First-principles data

rigid-ion Morse (force field) predicts that BaSrZrSnO6 [F-43m] (-2% (001) biaxial strain) has a volume per atom of 13.8 Å³/atom.
rSCAN gives ordered PbS0.5Se0.5 [R-3m] a volume per atom of 27.8 Å³/atom.
DFT-PBE predicts that Be2Ge [Fm-3m] has a volume per atom of 13.1 Å³/atom.
DFT (LDA) gives layered LiCoO2 a volume per atom of 7.7 Å³/atom. Experiment gives it a volume of 8.06 Å³/atom (diffraction).